Simulation summary

LAK predicts that Ba3HfTi2O9 in P4mm (remark: doubtful: it includes the strain energy of another functional's geometry) has a ΔH<sub>f</sub> of -3.52 eV per atom.

PBE gives Co<sub>2</sub>GePd<sub>2</sub>Si<sub>3</sub> in Pm, #6 a ΔH<sub>f</sub> of -0.41 eV per atom.

MACE-MPA-0 (machine-learned potential) gives ordered SnS<sub>1.5</sub>Se<sub>0.5</sub> in P-3m1, #164 (remark: doubtful: it includes the strain energy of another functional's geometry) a ΔH<sub>f</sub> of -0.10 eV per atom.

LAK gives C<sub>2</sub>TaW in R-3m, #166 (remark: doubtful: it includes the strain energy of another functional's geometry) a ΔH<sub>f</sub> of -0.15 eV per atom.

As measured, GeO2 (P42/mnm) has a formation enthalpy of -138.7 kcal/mol (tetragonal, 298 K). PBE gives rutile germanium oxide (relaxed from the rutile structure) a ΔH<sub>f</sub> of -1.61 eV per atom.

revPBE predicts that CuInO in Cmme, #67 has a ΔH<sub>f</sub> of -0.42 eV per atom.

SCAN gives Ni<sub>3</sub>Ru<sub>4</sub> in I4/mmm, #139 (remark: doubtful: it includes the strain energy of another functional's geometry) a ΔH<sub>f</sub> of 0.17 eV per atom.

When WC (P-6m2) is measured, the formation enthalpy is -40.1 kJ/mol (at 298 K, by combustion calorimetry). r²SCAN predicts that tungsten carbide in R3m, #160 (remark: doubtful: it includes the strain energy of another functional's geometry) has a ΔH<sub>f</sub> of 0.02 eV per atom.

PBEsol gives BaO<sub>6</sub>PbSn<sub>2</sub> in P4/mmm, #123 (remark: doubtful: it includes the strain energy of another functional's geometry) a ΔH<sub>f</sub> of -1.86 eV per atom.

PBE gives Al<sub>2</sub>IrRh in P4/mmm, #123 a ΔH<sub>f</sub> of -1.01 eV per atom.

rev-vdW-DF2 gives PbSe<sub>2</sub>Zn in P3m1, #156 a ΔH<sub>f</sub> of -0.47 eV per atom.

rev-vdW-DF2 gives O<sub>2</sub>PbZn in P4mm, #99 a ΔH<sub>f</sub> of -1.18 eV per atom.